First-principles data

Q: What does EAM (force field) give for FeCoNi (space group I4mm) ((100)-plane biaxial strain: +1%)?
A: The volume per atom is 11 Å³/atom.

Task: estimate the PET-OMat-S (machine-learned potential) result for In2NAs (space group Pm).
Answer: volume per atom 22 Å³/atom

Q: What does r²SCAN+SOC give for PdIn (space group Pm-3m) (remark: doubtful: it includes the strain energy of another functional's geometry)?
A: The formation enthalpy is -0.6 eV per atom.
In the lab, it shows a formation enthalpy of -122.8 kJ/mol (powder, 320 K, liquid-tin solution calorimetry).

Task: estimate the DFT (PBEsol) result for MgZn2O3 (space group P3m1) (P3m1 ordered phase, 17% dissimilar pairs).
Answer: volume per atom 12 Å³/atom

Q: What does r2SCAN meta-GGA give for a sheet of Bi2Al2As3I3 (remark: doubtful)?
A: The ionization energy is 5.3 eV.

Q: What does DFT-LDA give for ordered Ge0.2Si0.8C (space group R3m)?
A: The volume per atom is 11 Å³/atom.

Task: estimate the PBE+D3(BJ) result for TiPtSe2Te2 (space group P3m1).
Answer: calculated energy gap 0.0 eV

Q: What does DFT (PBEsol) give for PbBi2TiO6 (space group R3) ((0001)-plane biaxial strain: +1%)?
A: The calculated energy gap is 2.0 eV.

Q: What does rev-vdW-DF2 give for iron(II) selenide (FeSe) (space group P4/nmm) (remark: doubtful)?
A: The volume per atom is 18 Å³/atom.
As measured, it has a volume of 19.65 Å³/atom (293 K, diffraction).

Task: estimate the SevenNet-l3i5 (machine-learned potential) result for Ru3Co4Ni (space group Amm2).
Answer: formation enthalpy 0.1 eV per atom

Task: estimate the HSE06@PBE result for NaLiTa2O6 (space group R3).
Answer: calculated direct band gap 6.429 eV

Q: What does LDA (VWN) give for YHf2V (space group Pmm2)?
A: The net magnetic moment μ is 0.3 Bohr magnetons per atom.

Q: What does r²SCAN+rVV10 give for wurtzite cadmium telluride ((0001)-plane biaxial strain: +2%)?
A: The hole effective mass (harmonic mean over directions) is 0.191 mₑ.
In the lab, unstrained CdTe (F-43m) shows a hole mass of 0.72 m_e.

Q: What does PET-OMAD-S (machine-learned potential) give for Zr3WRu2Si3 (space group Amm2) ((001)-plane biaxial strain: +1.5%)?
A: The volume per atom is 16 Å³/atom.

Task: estimate the DFT (PBEsol) result for NbSi7C8 (space group P3m1) ((0001)-plane biaxial strain: +1.5%).
Answer: (0001) out-of-plane strain -0.402 %

Q: What does DFT (PBE) give for In2GaScN4 (space group I-4) (cell parameters taken from In2GaAlN4)?
A: The calculated energy gap is 2.0 eV.

Task: estimate the DFT-LDA result for SnSiO4 (space group Cmmm) (+0.5% biaxial strain in the (001) plane).
Answer: volume per atom 10 Å³/atom

Task: estimate the DFT (PBE) result for KRbAl2Ge2O8 (space group P3) ((0001) plane strained biaxially by +3%, remaining dimensions unchanged).
Answer: mean distance to the closest neighbouring atom 1.972 Å, shortest center-to-vertex distance in the Al coordination polyhedron 1.764 Å and longest center-to-vertex distance in the Al coordination polyhedron 1.789 Å

Task: estimate the DFT-LDA result for Mg4VN4 (space group P-43m).
Answer: net magnetic moment μ 0.1 Bohr magnetons per atom

Q: What does DFT (PBEsol) give for rutile vanadium dioxide (remark: doubtful: it includes the strain energy of another functional's geometry)?
A: The formation enthalpy is -2.4 eV per atom.
In experiments on it, the formation enthalpy is -713 kJ/mol, or -2.46 eV/atom (tetragonal).

Q: What does DFT (PBE) give for Hf3SnO8 (space group Pmm2)?
A: The longest center-to-vertex distance in the Hf coordination polyhedron is 2.086 Å.

Q: What does GFN1-xTB (tight binding) give for ordered GaP0.8As0.2 (space group R3m)?
A: The bulk modulus B is 66 GPa.

Q: What does DFT (PBEsol) give for Sn3Si4C3Ge4 (space group R3m) (remark: doubtful: it includes the strain energy of another functional's geometry)?
A: The formation enthalpy is 0.4 eV per atom.

Q: What does GW (G0W0 from PBE) give for tungsten(VI) oxide (WO3) (space group Pm-3m)?
A: The calculated direct band gap is 2.219 eV.
Measurements on WO3 (P21/c) find a smallest direct gap of 3.5 eV (direct optical gap, photoelectrochemical).